DFT results

| crystal | space group | case | theory | atomic volume [Å^3/atom] | measured |
|---|---|---|---|---|---|
| NiMoB2 | Pnma, No. 62 | - | DFT-PBEsol | 9.1 | - |
| InBi | P4/nmm | -3.6% biaxial strain in the (100) plane | PET-OMat-S (machine-learned potential) | 30.8 | unstrained InBi (P4/nmm): volume 29.88 Å³/atom (diffraction) |
| GaAlSc2N4 | Pm, No. 6 | under 20 GPa pressure | PET-MAD-S 1.6 (machine-learned potential) | 10.8 | - |
| PbTlI2Br | Pmmm, No. 47 | - | DFT (r2SCAN) | 43.1 | - |
| Zr6GeBi2 | P-6, No. 174 | - | DFT-PBEsol | 22.2 | - |
| Co6SiSb | P4/mmm, No. 123 | - | DFT-PBEsol | 11.1 | - |
| In5C3N | P63mc, No. 186 | biaxially strained by -1.5% in the (10-10) plane | PET-OMAD-S (machine-learned potential) | 16.3 | - |
| Co2Fe2Ni3 | Imm2, No. 44 | - | PET-OMat-S (machine-learned potential) | 11.1 | - |
| Zn7CdO8 | P3m1, No. 156 | - | MACE-MPA-0 (machine-learned potential) | 12.9 | - |
| Rb3NaAu2As2 | Pm | - | hybrid DFT (HSE06) | 31.6 | - |
| LiBa4Nb3O12 | Im-3m | - | SevenNet-0 (machine-learned potential) | 14.5 | LiBa4Nb3O12 (P63mc): volume 13.91 Å³/atom (diffraction) |
| Ta2MnCuPt12 | I4/mmm | +1% biaxial strain in the (001) plane | DFT-PBEsol | 15.0 | - |